Benchmark for skutterudite CeRu4P12

Lattice constant a. Calculations give 8.002 Å with PBE+D3, 8.018 Å with PBE0, 8.02 Å with HSE06, 8.034 Å with MS2, 8.086 Å with PBE, 7.99 Å with AM05, 8.06 Å with r²SCAN, 7.969 Å with LDA, 8.093 Å with r2SCAN-L, 8.073 Å with rev-vdW-DF2, 8.334 Å with vdW-DF2, 8.007 Å with PBEsol, 8.122 Å with optB88-vdW and 8.01 Å with r2SCAN0. Measurements give 8.042 Å (polycrystal, X-ray diffraction) and 8.038 Å (filled skutterudite).

Band gap. Calculations give 0.83 eV with PBE0, 0.33 eV with HSE06, on the r2SCAN structure, 0.48 eV with mTASK, on the r2SCAN structure, 0.63 eV with B3LYP, on the r2SCAN structure, 0.15 eV with PBEsol, 0.13 eV with LDA, 0.39 eV with MS2, 0.17 eV with PBE+D3, 0.17 eV with PBE, 0.39 eV with HSEsol, 0.45 eV with LAK, 0.42 eV with r2SCAN+D4, 0.33 eV with HSE06 and 0.23 eV with OFR2. Experiment gives 0.09 eV (filled skutterudite, resistivity).